- orthorhombic CsPbBr3 (Pnma), +1% uniaxial strain along [100]: GGA-PBEsol volume per atom 37 Å³ per atom [expt.: unstrained CsPbBr3 (Pnma): volume 39.83 Å³/atom (diffraction)]
- monoclinic Zn7HgTe8 (Pm): Stillinger-Weber (force field) volume per atom 29 Å³ per atom
- tetragonal TiRu2SrO6 (P4/mmm): GGA-PBEsol (remark: doubtful) heat of formation -1.4 eV per atom
- Pb4S3Se (R-3m), -3% biaxial strain in the (0001) plane: GGA-PBEsol perpendicular strain ε_⊥ along the (0001) normal 3.300 %
- rhombohedral YNaF4 (R-3m): SevenNet-0 (machine-learned potential) c44 24.43 GPa, Poisson's ratio (Voigt–Reuss–Hill average) 0.262, longitudinal wave velocity of the polycrystalline aggregate 4.951 km s⁻¹, isotropic aggregate V_S 2.810 km s⁻¹, Debye temperature from elastic constants 382.2 K
- trigonal InSc4BAs6 (P3m1): GGA-PBEsol heat of formation -0.4 eV per atom
- β-MoSi2 (P6222): GGA-PBEsol (remark: doubtful: the gap is so narrow that the bands may be crossed or inverted) calculated bandgap energy 0.0 eV
- W4AlS8 (F-43m): PET-OMat-S (machine-learned potential) K_0 92 GPa
- KLiH2S2 (P-4m2), at 4 GPa: GGA-PBEsol volume per atom 16 Å³ per atom
- GeZrO4 (P4/mmm): SevenNet-l3i5 (machine-learned potential) volume per atom 11 Å³ per atom [expt.: GeZrO4 (I41/a): volume 10.41 Å³/atom (diffraction)]
- tetragonal AlIrRuTi (P4mm), at a pressure of 6 GPa: GGA-PBEsol lowest Γ-point phonon frequency excluding acoustic modes (imaginary reported as negative) 150.7 cm^-1
- tetragonal SnSi5Ge6 (P-4m2): GFN1-xTB (tight binding) (remark: doubtful: the gap is so narrow that the bands may be inverted) electron band mass 0.36 m0
- orthorhombic In8CuAu (C222): GGA-PBEsol lattice parameter a 6.192 Å, b-axis lattice constant 11.93 Å, length of lattice vector c 6.295 Å, crystal density 8.420 g/cm3, average nearest-neighbour interatomic distance 2.733 Å, distance from copper to the closest atom in its first coordination shell 2.714 Å
- orthorhombic Cu3Rh (Cmmm), -1.5% biaxial strain parallel to (001): GGA-PBEsol lowest Γ-point phonon frequency excluding acoustic modes (imaginary reported as negative) 94.45 cm^-1
- Ti2AlRuO6 (R3): GGA-PBE volume per atom 10 Å³ per atom
- CoZnO2 (Cm), -1% biaxial strain in the (001) plane: GGA-PBEsol longest O bond length in the first coordination shell 1.989 Å, perpendicular strain ε_⊥ along the (001) normal 1.618 %
- V2GeO4F2 (Pnma), -2% biaxial strain in the (100) plane: r²SCAN longest V bond length in the first coordination shell 2.008 Å, perpendicular strain ε_⊥ along the (100) normal 1.326 %
- monoclinic PdPt2CoSi4 (Pm): r²SCAN heat of formation -0.6 eV per atom
- TiO2 (Fd-3m): GFN1-xTB (tight binding) volume per atom 21 Å³ per atom [expt.: TiO2 (P42/mnm): volume 10.38 Å³/atom (diffraction)]
- tetragonal TiSnBa2O6 (P4/mmm), -3% biaxial strain parallel to (001): GGA-PBE mean biaxial stress (tension positive) -10.12 GPa
- HfCrFe2 (P4/mmm): GGA-PBE volume per atom 13 Å³ per atom
- BaPbZr2O6 (P4/mmm), at 5 GPa: GGA-PBE volume per atom 15 Å³ per atom
- cubic GaAl3As4 (P-43m): GGA-PBEsol crystal density 4.100 g/cm3, average nearest-neighbour interatomic distance 2.455 Å, lattice parameter a 5.671 Å, ⟨d⟩ from the As site to its 4 NNs 2.456 Å
- tetragonal HfZrPb2O6 (P4mm): GGA-PBE (remark: doubtful) average distance from the Hf site to its first coordination shell 1.979 Å
- cubic Al3S4 (Fd-3m), +3.38% [001]/[110] shear strain: LAK DOS within ~0.4 eV of E_F 0.223 states/eV per atom
- orthorhombic Ti3NbSi4 (Pmmm): GGA-PBE (remark: doubtful: it includes the strain energy of another functional's geometry) heat of formation -0.5 eV per atom
- tetragonal BaTiO3 (P4mm): PBE0 calculated minimum direct band gap 4.191 eV [expt.: smallest direct gap 3.05 eV (298 K, optical absorption)]
- γ-CuBr (F-43m), +2% uniaxial strain along [111], other dimensions held: GGA-PBEsol lowest Γ-point phonon frequency excluding acoustic modes (imaginary reported as negative) 137.2 cm^-1
- trigonal Al2W3Ti3C4 (P3m1): LDA DOS within ~0.4 eV of E_F 0.378 states/eV per atom
- FePtPd2Ni4 (P4mm): PET-OMat-S (machine-learned potential) lowest Γ-point phonon frequency excluding acoustic modes (imaginary reported as negative) 103.2 cm^-1
- greenockite (CdS): SevenNet-l3i5+D3(BJ) (machine-learned potential) lowest Γ-point phonon frequency excluding acoustic modes (imaginary reported as negative) 34.35 cm^-1
- rhombohedral Fe4NiMgO8 (R3m), at a pressure of 6 GPa: SCAN DOS within ~0.4 eV of E_F 0.610 states/eV per atom, spin polarization ratio near the Fermi energy 23.37 %, maximum local spin moment 3.811 μ_B